DFT results

Within DFT (r2SCAN), Ba3Ga2O6 [C2/c] is found to have a volume of 16.8 Å³ per atom.

Within r2SCAN+rVV10, HoIn15Sb16 [Cm] is found to have a volume of 35.1 Å³ per atom.

As measured, BaCdFSb (P4/nmm) has a volume of 25.53 Å³/atom (200 K, diffraction). BaCdFSb [P4/nmm] was studied in r2SCAN+rVV10, where its volume equals 25.5 Å³ per atom.

KBaAsO4 [Pnma] was studied in r2SCAN+rVV10, where its volume equals 16.5 Å³ per atom.

Within DFT (r2SCAN), Al8O14Si [Pmc2_1] is found to have a volume of 11.3 Å³ per atom.

Sc2SeS [R3m] was studied in DFT (r2SCAN), where its volume equals 19.0 Å³ per atom.

Within r2SCANh, Ag8Hf3Zr(PO4)8 [P-1] is found to have a volume of 14.2 Å³ per atom.

ordered Sn0.125Ge0.875 [P-43m] was studied in BEEF-vdW, where its volume equals 26.0 Å³ per atom.